Calculated properties

| Formula | Symmetry | System | Method | Remark | Result | experimental value |
|---|---|---|---|---|---|---|
| VGeO4 | I-4 | [001] axis strained uniaxially by -2% | PBEsol | - | lowest optical phonon at the zone centre (negative if imaginary) 118.8 cm⁻¹ | - |
| CaLaIrCu | P3m1 | - | PBEsol | - | formation energy -0.33 eV per atom | - |
| paraguanajuatite (Bi2Se3) | - | [11-20] axis strained uniaxially by -1.2% | LDA | without LO-TO splitting | highest zone-center phonon 182 cm⁻¹ | unstrained Bi2Se3 (R-3m): highest zone-centre phonon = 174.5 cm⁻¹ (single crystal, Raman scattering) |
| Zr3TaN | Pm-3m | - | PBEsol | - | formation energy -0.72 eV per atom | - |
| ScBr2Cl | C2/m | - | HSE06+D3 | - | mean distance from Cl to its 2 nearest neighbours 2.495 Å | - |
| HfRe | Pm-3m | fixed TiRe cell | PBEsol | - | electron-phonon coupling constant λ 0.257; electrons' mean free path at 300 K 20.15 nm | - |
| ZrAgIn | F-43m | - | HSE06 | - | lattice constant a 6.467 Å; density 7.709 g/cm³; mean distance to the nearest neighbour 2.800 Å; mean distance from Zr to its 4 nearest neighbours 2.800 Å | - |
| double perovskite Ba2InTaO6 | - | - | PET-OMat-S (machine-learned potential) | without LO-TO splitting | highest zone-center phonon 779 cm⁻¹ | - |
| Cu2AuIn | P4/mmm | - | optPBE-vdW | - | density of states within about 0.2 eV of the Fermi level 0.277 states/eV per atom; mean Fermi velocity 11.40 10⁵ m/s; shear modulus (Hill average) 26.58 GPa; Young's modulus (Hill average) 73.53 GPa; elastic constant C11 141.8 GPa; elastic constant C12 78.86 GPa | - |
| NbPtGa | F-43m | - | LDA | - | volume 17.6 Å³ per atom | - |
| SnPt3O8 | C2/m | - | HSE06 | - | computed band gap 1.84 eV | - |
| SrO2 | Cmcm | - | SevenNet-l3i5 (machine-learned potential) | doubtful: it relaxed to a cell whose proportions differ from the given one's by over 8% | volume 17.6 Å³ per atom | SrO2 (I4/mmm): volume = 13.76 Å³/atom (diffraction) |
| kesterite-type Cu2MgSnS4 | - | - | vdW-DF3-opt2 | - | volume 20.7 Å³ per atom | - |
| CaAgInSe3 | Cm | - | r²SCAN | - | formation energy -1.00 eV per atom | - |
| B19 TiAu | - | (001)-plane biaxial strain: +0.5% | EAM (force field) | - | volume 18.0 Å³ per atom | unstrained TiAu (Pm-3m): volume = 17.23 Å³/atom (diffraction) |
| GaVO4 | I41/a | - | r²SCAN | - | volume 12.1 Å³ per atom | - |
| Ta3B2S | P63/mmc | - | PBEsol | - | bulk modulus 224 GPa | - |
| CdCuOS | P4/nmm | (100)-plane biaxial strain: +1.5% | SevenNet-0 (machine-learned potential) | - | volume 16.2 Å³ per atom | - |
| ZrPd5 | Cmmm | - | PBEsol | - | lowest optical phonon at the zone centre (negative if imaginary) 124.6 cm⁻¹ | - |
| CoAu3 | R-3m | - | HSE06 | - | magnetic moment 0.49 μB per atom | - |
| YCuSSe | Cmm2 | - | MACE-MPA-0 (machine-learned potential) | without LO-TO splitting | highest zone-center phonon 320 cm⁻¹ | - |
| In5P2As2Sb | Cm | - | PET-OMat-S (machine-learned potential) | - | volume 29.6 Å³ per atom | - |
| ScRhH6 | R-3m | - | PBEsol | - | density of states within about 0.2 eV of the Fermi level 0.049 states/eV per atom; shear modulus (Hill average) 43.65 GPa; Young's modulus (Hill average) 113.3 GPa; elastic constant C11 170.9 GPa; elastic constant C12 56.20 GPa; elastic constant C13 59.91 GPa | - |
| AlAsSiS | P3m1 | fixed AlPSiS cell | r²SCAN+D3(BJ) | - | mean distance to the nearest neighbour 2.310 Å; mean distance from the As site to its 3 nearest neighbours 2.336 Å | - |